Computed values

Compound & Symmetry & System & Theory & Compression modulus [GPa] & lab value \\
\hline
K2PtIn & R3m & - & r²SCAN & 12 & - \\
Sr3Al2P4 & C2/c & - & r2SCAN+rVV10 & 57 & - \\
Y4Ni3Ge & Pmm2 & - & r²SCAN & 80 & - \\
GdAuTe2 & P3m1 & - & r2SCAN+rVV10 & 59 & - \\
KCu2S3 & P21/c & - & r²SCAN & 23 & - \\
In5AsP4 & I-4 & - & r2SCAN+rVV10 & 68 & - \\
β-MoB & Cmcm & - & r2SCAN+rVV10 & 329 & MoB (I41/amd): bulk modulus = 311 GPa (powder, angle-dispersive X-ray diffraction in a diamond anvil cell) \\
Sm2Mn2O7 & Fd-3m & - & r²SCAN & 205 & - \\
orthorhombic Ag2Se & - & - & r2SCAN+rVV10 & 73 & - \\
LaMnSi & P4/nmm & - & GGA-PBEsol & 59 & - \\
Sc8Ti9SnB36 & R-3m & - & r²SCAN & 218 & - \\
InGaAl2O6 & Pna2_1 & - & r²SCAN & 140 & - \\
β-AgGaO2 & - & - & r²SCAN & 113 & AgGaO2 (delafossite, R-3m): bulk modulus = 172 GPa (powder, high-pressure X-ray diffraction) \\
La2Zn6Ge3 & P-62m & - & r²SCAN & 82 & - \\
MgZn7O8 & Cm & - & r²SCAN & 147 & - \\
Ca3Al2Si2 & Immm & - & r²SCAN & 53 & - \\
YInSe3 & Pnma & - & r2SCAN+rVV10 & 68 & - \\
KBiP2S6 & P2_1 & - & r²SCAN & 16 & - \\
La31Sc & Pm-3m & - & r²SCAN & 19 & - \\
Na4BaBi2 & R-3m & - & r2SCAN+rVV10 & 23 & - \\
Cu2GaO2(BO3) ludwigite & - & - & r²SCAN & 153 & - \\
rock-salt LaSb & Fm-3m & - & r2SCAN+rVV10 & 57 & bulk modulus = 71.5 GPa (powder, high-pressure X-ray diffraction) \\
chalcopyrite AgInS2 & I-42d & - & r²SCAN & 59 & bulk modulus = 54.1 GPa (chalcopyrite) \\
Na2Zn2O3 & P4_32_12 & - & r²SCAN & 87 & - \\
Co3Ir & Pm-3m & - & r²SCAN & 226 & - \\
NdGaSi2O7 & P2_1/c & - & r2SCAN+rVV10 & 165 & - \\
Ba2PtCu & R3m & - & r2SCAN+rVV10 & 21 & - \\
InAl2P3 & Cc & - & r2SCAN+rVV10 & 84 & - \\
Pb6GeO8 & P6_3mc & - & r²SCAN & 30 & - \\
α-Rh2O3 & - & no spin & r²SCAN & 251 & - \\
BaSrCeBiO6 & P-1 & - & r2SCAN+rVV10 & 121 & - \\
TiMn6Ge6 & P6/mmm & - & r²SCAN & 142 & - \\